Computed values

crystal & symmetry & case & experimental value & method & result \\
\hline
fluorite-type strontium difluoride & - & - & - & optB88-vdW & average electron effective mass 0.51 m_e \\
zinc-blende aluminium antimonide & - & +1.5% uniaxial strain parallel to [110] & unstrained AlSb (F-43m): smallest direct gap 2.3 eV (300 K) & HSE06 & calculated smallest valence-to-conduction band gap at the same k-point 2.240 eV \\
Na2HgO2 (sodium mercury oxide) & No. 139 & under 7.5 GPa & Na2HgO2 (I4/mmm) at ambient pressure: volume 15.49 Å³/atom (diffraction) & PBEsol & average volume per atom 14 Å³/atom \\
B1 lithium chloride & - & - & density 2.07 g/cm³ (theoretical density), a = 5.14 Å (NaCl structure, 298 K) & PBEsol & mass density 2.170 g/cc; average distance from each atom to its closest neighbor 2.531 Å; length of lattice vector a 5.063 Å; average distance from the Cl site to its 6 nearest neighbors 2.531 Å \\
Rh-Cu-Al compound RhCuAl2 & No. 225 & - & - & PBE & formation energy per atom -0.6 eV per atom \\
xenotime-type lutetium orthoarsenate & - & - & - & PBE & calculated smallest valence-to-conduction band gap at the same k-point 3.508 eV \\
LaRu2Si2 (lanthanum ruthenium silicide) & No. 69 & - & - & LAK & density of states N(E) averaged over approximately EF ± 0.4 eV 0.449 states/eV per atom \\
alpha-aluminium hydride & - & under 10 GPa & - & LDA (VWN) & average electron effective mass 0.33 m_e \\